First-principles data

According to hybrid DFT (HSE06), FeSi-type RuSi(001) surface (7.0 Å thick film) has a computed VBM–CBM gap of 0.00 eV. Experimentally, bulk RuSi (P213) has a band gap of 0.31 eV (activated resistivity).